With GGA-PBEsol, we obtain for HfSi3C4 (P3m1, trigonal) (remark: doubtful) a CBM effective mass of 0.79 mₑ. Calculations on HfSnS4 (P-3m1) (+1.6% uniaxial strain along [11-20], other dimensions held) with r²SCAN (remark: doubtful) yield a hole conductivity effective mass (directional harmonic mean) of 0.934 mₑ. With GGA-PBE, we obtain for TaNiGe2Si2 (F222, orthorhombic) (lattice fixed to that of VNiGe2Si2) a D(E) averaged from about 0.2 eV below to about 0.2 eV above E_F of 0.597 states/eV per atom. Calculations on TiTaC (R3m, rhombohedral) with GGA-PBEsol yield a D(E) averaged from about 0.2 eV below to about 0.2 eV above E_F of 0.669 states/eV per atom, a mean magnitude of the group velocity on the Fermi surface of 3.613 10⁵ m/s, an isotropically averaged Drude plasma energy of 4.583 eV, a bare in-plane plasma frequency ω_p,ab of 4.304 eV, a c-axis Drude plasma frequency of 5.096 eV and an orientation-averaged ρλ product of 10.10 10⁻¹⁶ Ω m². In experiments on Ge (P63/mmc), a = 3.986, c = 6.577 Å (nanostructure, synchrotron X-ray diffraction). In experiments on unstrained Ge (fcc, Fd-3m), the density is 5.32 g/cm³ (293 K). With GGA-PBEsol, we obtain for hexagonal-diamond germanium (+3.6% (0001) biaxial strain) a length of lattice vector a of 4.151 Å, a cell parameter along the c axis of 6.537 Å, a density of 4.946 g/cm3, a mean distance to the closest neighbouring atom of 2.486 Å, a distance from germanium to the closest atom in its first coordination shell of 2.486 Å and a longest Ge bond length in the first coordination shell of 2.521 Å. Calculations on Y2Sc3Al2InN8 (Pmm2, orthorhombic) (applied [100]–[010] shear of +5.4%) with r²SCAN yield a hole conductivity effective mass (directional harmonic mean) of 0.450 mₑ, a strain energy of 16.43 meV/atom and a τ_shear of 8.329 GPa. With PBE+U, we obtain for Eu5Ta4O15 (P-3m1, trigonal) a magnetic moment of 1.46 Bohr magnetons per atom. Calculations on a sheet of Si3C5 (+1.6% equibiaxial in-plane strain) with LDA (remark: doubtful) yield a CBM depth below vacuum of 4.35 eV.